DFT results

R-Nb₂O₅ by HSE06 -> calculated Eg^dir 4.542 eV, mh* (harmonic average over directions) 1.865 m₀; vs experimental value: Nb2O5 (orthorhombic T-phase, Pbam): band gap = 3.42 eV (powder, UV-vis spectroscopy)
orthorhombic MgHf₄TiNi₆ (space group Imm2, #44), +0.5% biaxial strain parallel to (001) by vdW-DF2 -> electronic DOS in a window of about ±0.4 eV centered on the Fermi energy 0.819 states/eV per atom
Ta7Co6 (space group R-3m), +2% uniaxial strain along [0001] by PET-MAD-S 1.6 (machine-learned potential) -> volume 14.2 Å^3/atom
cubic LaAlO₃ (space group Pm-3m, #221) by GGA-PBEsol -> volume 10.7 Å^3/atom; vs experimental value: volume = 11.11 Å³/atom (diffraction)
monoclinic PbMgSn₂SeS₃ (space group Cm, #8), lattice fixed to that of PbCdSn₂SeS₃ by MGGAC -> mh* (harmonic average over directions) 0.216 m₀
trigonal ordered Sn₂ZnSe₂.₅Te₀.₅ (space group P3m1, #156), lattice fixed to that of Hg₄Zn₂Se₅Te by HSE06 -> calculated band gap Eg 0.00 eV
trigonal Ti₃SbO₂ (space group P-3m1, #164) by WC (remark: doubtful: it includes the strain energy of another functional's geometry) -> ΔEf -1.68 eV/atom
tetragonal Y₂CrPt₃Si₄ (space group P-4m2, #115) by GGA-PBEsol (remark: without LO-TO splitting) -> highest-frequency Γ mode without LO–TO splitting 389 1/cm
monoclinic AgCu₄NiBi₂ (space group Pm, #6) by r²SCAN -> mass density 10.53 g/cm^3, avg. NN distance rNN 2.521 angstrom, unit-cell edge length a 5.308 angstrom, lattice parameter b 3.990 angstrom, c-axis lattice parameter 6.350 angstrom, angle between the a and c axes of the conventional cell 100.3 deg
B19 TiAu (space group Pmma, #51), at 10 GPa by OFR2 (remark: doubtful) -> net spin moment 0.49 μB per atom
orthorhombic LiIrSn₂ (space group Cmcm, #63) by PET-OMat-S (machine-learned potential) (remark: doubtful: it relaxed to a cell whose proportions differ from the given one's by over 8%) -> isotropic shear modulus μ (Hill approximation) 19.60 GPa, polycrystalline Young's modulus (Hill) 53.86 GPa, Poisson's ratio νH in the Hill approximation 0.374, longitudinal sound velocity vl (polycrystalline) 3.316 km/s, S-wave velocity of the polycrystalline material 1.486 km/s, Debye temperature (elastic) 182.6 K
monoclinic Ti₂PdNiSi₄ (space group Pm, #6) by GGA-PBEsol -> ΔEf -0.61 eV/atom
cubic Ag₃SeH (space group Pm-3m, #221) by r²SCAN -> mass density 8.550 g/cm^3, avg. NN distance rNN 2.317 angstrom, unit-cell edge length a 4.280 angstrom, mean Ag-site bond distance (CN = 2) 2.140 angstrom
rock-salt GaN (space group Fm-3m, #225) by HSE06 -> calculated Eg^dir 4.097 eV; vs experimental value: GaN (P63mc): band gap = 3.42 eV (direct)
BaSiSb2O8 (space group C2/m) by BEEF-vdW (remark: doubtful) -> mh* (harmonic average over directions) 2.586 m₀
orthorhombic Lu₂S₂Te (space group Immm, #71) by r²SCAN (remark: doubtful) -> effective mass of electrons 0.35 m₀